1. SrRu2Si2 (I4/mmm): DFT (PBE) formation energy -0.66 eV per atom
2. diruthenium phosphide (Fm-3m): r2SCAN meta-GGA volume 13.9 Å³ per atom; vs measured: Ru2P (Pnma): volume 13.09 Å³/atom (diffraction)